inverse spinel NiFe2O4 [Imma] by HSE → theoretical E_gap 2.5 eV
AlZr4N3 [P63/mmc] by GGA-PBEsol → theoretical E_gap 0.0 eV
V16Se15Br [Cm] by HSE → theoretical E_gap 0.5 eV
calcio-olivine (Ca2SiO4) by GW (G0W0 from r2SCAN) → theoretical E_gap 7.2 eV
ScIn3S6 [Pm] by DD-r2SCANH with spin-orbit coupling → theoretical E_gap 2.6 eV
CrTi7S24 [Cm] by HSE → theoretical E_gap 1.1 eV
Be4Te3Se [P-4m2] by HSE06 with spin-orbit coupling → theoretical E_gap 2.3 eV
monoclinic ZrO2 [P21/c] by HSE → theoretical E_gap 5.2 eV; vs experiment: band gap 5.5 eV
Sr7Mn4InSb4O24 [P1] by HSE → theoretical E_gap 0.9 eV
CaMg3Zn12Se16 [I-4m2] by r2SCANh → theoretical E_gap 2.7 eV
perovskite NaSbO3 [Pnma] by r²SCAN → theoretical E_gap 2.1 eV; vs experiment: NaSbO3 (ilmenite, R-3): band gap 3.6 eV
LiTaTeO6 [R3] by HSE → theoretical E_gap 4.3 eV
Cu2GeTe2Se [Cmc21] by HSE → theoretical E_gap 0.4 eV
In2GeTe [P-4m2] by r2SCAN+rVV10 → theoretical E_gap 0.2 eV
GeSiTe3 [P-1] by HSE → theoretical E_gap 1.6 eV
Ca3MgO4 [Pm-3m] by HSE → theoretical E_gap 5.0 eV